DFT results

According to r2SCAN+D3(BJ)-ATM, orthorhombic CsBi2F7 (Cmmm) (at 7.5 GPa) has a lowest Γ-point phonon frequency excluding acoustic modes (imaginary reported as negative) of -136.7 cm-1, a mean electronic dielectric constant ε∞ of 2.859 and a n∞ (orientational average) of 1.691.

At the vdW-DF2 level, triclinic Cu2TeI5Br (P1) shows an atomic volume of 39.0 Å³ per atom.

According to SCAN, Ge3SiO8 (Cmmm) has a calculated band-gap energy of 3.05 eV.

According to optPBE-vdW, monoclinic RuPSe (P21/c) (at 12 GPa) (remark: without LO-TO splitting) has a highest-frequency Γ mode without LO–TO splitting of 410 cm-1.

At the r²SCAN level, tetragonal CdCN2 (I-4m2) shows a calculated minimum direct energy gap of 3.420 eV.

According to SevenNet-l3i5 (machine-learned potential), InBi3Sb4O12 (P1) (remark: doubtful: it relaxed to a cell whose proportions differ from the given one's by over 8%) has an atomic volume of 19.8 Å³ per atom.

At the r2SCAN+rVV10 level, monoclinic ordered InP0.6As0.4 (C2) (remark: doubtful: it includes the strain energy of another functional's geometry) shows a formation energy per atom of -0.35 eV per atom.

According to GGA-PBEsol, tetragonal MoCo4Rh2Ga (P4/mmm) has a formation energy per atom of -0.14 eV per atom.

At the HISS level, chalcopyrite CdGeAs2 shows an atomic volume of 24.8 Å³ per atom.

At the GGA-PBEsol level, rhombohedral AlBAs2 (R3m) shows a calculated minimum direct energy gap of 0.553 eV.

At the PET-OMat-S (machine-learned potential) level, hexagonal LaRu3B2 (P6/mmm) shows a formation energy per atom of -0.39 eV per atom.

According to r²SCAN, orthorhombic NbTa2W3 (Amm2) has an electron-phonon coupling parameter of 0.439 and an electronic MFP λe (T = 300 K) of 9.756 nm.

According to r²SCAN, rhombohedral ordered In0.4Ga0.4Al0.2As (R3m) has a lowest Γ-point phonon frequency excluding acoustic modes (imaginary reported as negative) of 36.17 cm-1.

According to r2SCAN+D3(BJ), InGaPSb (R3m) has an electronic density of states near the Fermi level (within about 0.2 eV) of 0.102 states/eV per atom.

According to GGA-PBEsol, tetragonal WSi (P4/nmm) (-1% uniaxial strain along [100]) has an atomic volume of 13.8 Å³ per atom.

According to GGA-PBEsol, monoclinic ordered Sr0.5Ca0.5Cd2Se3 (C2) has an atomic volume of 24.0 Å³ per atom.

According to M06-SX, Co3InN (Pm-3m) has a maximum site-projected spin moment of 1.104 Bohr magnetons.

According to HSE, tetragonal NaHgSbO4 (I-4) (remark: doubtful: it relaxed to a cell whose proportions differ from the given one's by over 8%) has a calculated band-gap energy of 2.81 eV.

At the DFT-LDA level, tetragonal ordered LiNaSe0.5Te0.5 (P4mm) (remark: without LO-TO splitting) shows a highest-frequency Γ mode without LO–TO splitting of 373 cm-1.

According to PET-OMat-S (machine-learned potential), orthorhombic ordered Sn0.5Si0.5O2 (Cmmm) (-1% uniaxial strain along [001]) has an E_strained − E_unstrained of 1.156 meV atom⁻¹ and a tension-positive uniaxial stress of -3.581 GPa.

In experiments on CuGaSe1.5S0.5 (alloy, I-42d) at ambient pressure, the band gap is 1.87 eV (experimental value quoted from Samanta). According to evGW0@r2SCAN, monoclinic ordered CuGaSe1.5S0.5 (C2) (at 1 GPa) has a calculated band-gap energy of 1.19 eV.

At the r2SCAN+rVV10 level, trigonal Sn2ZrS4Te2 (P3m1) (remark: without LO-TO splitting) shows a highest-frequency Γ mode without LO–TO splitting of 329 cm-1.

According to PBEsol+DMFT, tetragonal Mo3RhPt2 (P4/mmm) has a calculated band-gap energy of 0.00 eV.

At the GGA-PBEsol level, monoclinic ordered Ge0.125Si0.875 (Cm) (-2.4% biaxial strain in the (001) plane, other dimensions held) shows a lowest Γ-point phonon frequency excluding acoustic modes (imaginary reported as negative) of 76.51 cm-1.